{"compound": "HfZr2", "space_group": "P6/mmm", "system": "(11-20) surface, 9.9 Å film", "method": "PET-OMAD-S (machine-learned potential)", "surface energy [J/m²]": 1.65}
{"compound": "ordered Sr0.5Ca0.5Bi3", "space_group": "P4/mmm", "method": "AM05", "remark": "doubtful", "density of states within about 0.4 eV of the Fermi level [states/eV per atom]": 0.539}
{"compound": "CaLaCo4Ge4(101)", "space_group": "P4/mmm", "system": "14.8 Å thick film", "method": "hybrid DFT (HSE06)", "density of states within about 0.2 eV of the Fermi level [states/eV per atom]": 0.311}
{"compound": "SnTe2", "space_group": "P63mc", "system": "Sb substituting for Te (site 1 of 2), 1 in 16", "method": "r2SCAN+rVV10", "lattice constant a [Å]": 4.162, "lattice constant c [Å]": 13.10, "mean distance from the doped site to its 3 nearest neighbours [Å]": 2.853, "change in volume per atom [%]": 3.014}
{"compound": "TaWMo2Se8", "space_group": "Imm2", "method": "r2SCAN+D3(BJ)", "lattice constant a [Å]": 3.341, "lattice constant b [Å]": 25.86, "lattice constant c [Å]": 5.787}
{"compound": "Cr12PdRh3", "space_group": "Fm-3", "method": "DFT (PBEsol)", "computed band gap [eV]": 0.00}
{"compound": "BaAgInP2(001)", "space_group": "C2/m", "system": "9.1 Å thick film", "method": "r2SCAN+D4", "electron affinity [eV]": 2.27}
{"compound": "LaCu2F6(010)", "space_group": "C2/m", "system": "8.1 Å thick film", "method": "DFT (PBEsol)", "electron affinity [eV]": 4.96}
{"compound": "Sr2Mg2Sb3", "space_group": "P-1", "system": "neutral point defect V_Mg (site 2 of 2), 28 atoms per supercell, pure elements as reference", "method": "PET-OMat-S (machine-learned potential)", "formation energy [eV]": 1.91}
{"compound": "MgZr3Ir2NiGa2", "space_group": "Amm2", "method": "hybrid DFT (HSE06)", "density of states within about 0.4 eV of the Fermi level [states/eV per atom]": 0.432}
{"compound": "TiCr2", "system": "(10-10) film, about 8 Å thick, with Fe for the outermost Cr", "method": "DFT (r2SCAN)", "remark": "doubtful", "work function [eV]": 4.02}
{"compound": "Zr6FeAs2", "space_group": "P31m", "method": "DFT (LDA)", "density of states within about 0.4 eV of the Fermi level [states/eV per atom]": 0.927}
{"compound": "SrZn2Al6", "space_group": "P4/mmm", "system": "point defect Ca_Sr, on 1 of 4 sublattice sites", "method": "optB88-vdW", "remark": "doubtful", "density of states within about 0.4 eV of the Fermi level [states/eV per atom]": 0.403}
{"compound": "Hf2Pt3Pd3", "space_group": "P63/mmc", "system": "neutral point defect V_Hf (site 1 of 2), 32 atoms per supercell, pure elements as reference", "method": "PET-MAD-S 1.6 (machine-learned potential)", "formation energy [eV]": 5.45}
{"compound": "ordered GaP0.75As0.25", "space_group": "Cc", "system": "neutral point defect H_i, 32 atoms per supercell, pure elements as reference", "method": "hybrid DFT (HSE06)", "remark": "doubtful: it includes the strain energy of another functional's geometry", "formation energy [eV]": 2.33}
{"compound": "CuBSe2", "space_group": "C2/m", "system": "point defect P_Se (3-fold site), on 1 of 16 sublattice sites", "method": "DFT (PBEsol)", "density of states within about 0.4 eV of the Fermi level [states/eV per atom]": 0.271}
{"compound": "MnAu3", "system": "(0001)-cut slab, thickness ~9 Å, Pd replacing the outermost Au atoms", "method": "DFT (PBEsol)", "largest spin moment on one atom [μB]": 4.233}
{"compound": "Ta2Si", "space_group": "I4/mcm", "system": "point defect Pd_Si, on 1 of 8 sublattice sites", "method": "r2SCAN+rVV10+SOC", "density of states within about 0.4 eV of the Fermi level [states/eV per atom]": 0.526}
{"compound": "PdSnS4", "space_group": "P2/m", "system": "atomically thin sheet, 1-layer", "method": "rVV10", "computed band gap [eV]": 0.81}
{"compound": "Y2GaSi2", "space_group": "Immm", "system": "(100) surface, 6.0 Å film", "method": "r2SCAN+D3(BJ)", "surface energy [J/m²]": 1.60}
{"compound": "Cu2InAlO4", "space_group": "Pmma", "system": "neutral point defect V_In, 32 atoms per supercell, pure elements as reference", "method": "MACE-MPA-0 (machine-learned potential)", "formation energy [eV]": 4.55}
{"compound": "CaSn2O4", "space_group": "Imma", "system": "point defect As_Sn (2-fold site), 8.33% As doping", "method": "DFT (LDA)", "net spin moment of the cell [μB]": 1, "largest spin moment on one atom [μB]": 0.757}
{"compound": "Ca6ZrSe8", "space_group": "Fm-3m", "system": "neutral point defect Zr_Ca, simulation box of 30 atoms", "method": "DFT (PBEsol)", "remark": "doubtful", "net spin moment of the cell [μB]": 0.163, "largest spin moment on one atom [μB]": 0.063}
{"compound": "Nb2Rh2InSb", "space_group": "I-42d", "method": "PET-OMAD-S (machine-learned potential)", "formation energy [eV per atom]": -0.42}
{"compound": "UB2O6", "space_group": "C2/c", "system": "atomically thin sheet, 1-layer", "method": "PBEsol+U+D4", "electron affinity [eV]": 4.14}
{"compound": "TaV2(10-10)", "space_group": "P63/mmc", "system": "8.7 Å thick film", "method": "hybrid DFT (HSE06)", "work function [eV]": 4.02}
{"compound": "Pt2CoNiAl6", "space_group": "Pm", "method": "DFT (r2SCAN)", "mean distance from Ni to its 11 nearest neighbours [Å]": 2.577, "mean distance from Co to its 11 nearest neighbours [Å]": 2.564}
{"compound": "ordered In0.5Al0.5S(010)", "space_group": "Ima2", "system": "9.0 Å thick film", "method": "hybrid DFT (HSE06)", "ionization potential [eV]": 5.94}
{"compound": "MoPAs", "space_group": "C2/m", "method": "vdW-DF3-opt2", "density of states within about 0.4 eV of the Fermi level [states/eV per atom]": 0.326}
{"compound": "Ta3V3Rh2", "space_group": "R32", "system": "neutral point defect Vac_Rh, simulation box of 32 atoms", "method": "DFT (PBEsol)", "density of states within about 0.4 eV of the Fermi level [states/eV per atom]": 0.994}
{"compound": "NaGeSb", "space_group": "P63mc", "system": "point defect Si_Sb, on 1 of 8 sublattice sites", "method": "DFT (r2SCAN)", "remark": "doubtful", "substitution energy [eV]": 0.82}
{"compound": "L10 NiFe", "space_group": "P4/mmm", "method": "DFT (PBEsol)", "density of states within about 0.4 eV of the Fermi level [states/eV per atom]": 0.833, "spin polarisation near the Fermi level [%]": -20.66, "largest spin moment on one atom [μB]": 2.564, "experimental value": "NiFe (alloy, Fm-3m): ordered moment = 2.6 μB (for Fe, neutron diffuse scattering)"}